| Formula | Space group | System | Functional | Unit cell dimension c [angstrom] | Crystal density [g/cm³] | Mean distance to the closest neighbouring atom [angstrom] | min. N–1NN distance [angstrom] | Longest N bond length in the first coordination shell [angstrom] | Average lateral strain [%] | measured |
|---|---|---|---|---|---|---|---|---|---|---|
| tetragonal Nb$_4$N$_5$ | I4/m | -0.75% uniaxial strain along [100] | r²SCAN | 4.284 | 7.272 | 2.108 | 2.071 | 2.212 | 0.145 | unstrained Nb4N5 (I4/m): a = 6.873, c = 4.298 Å (diffraction) |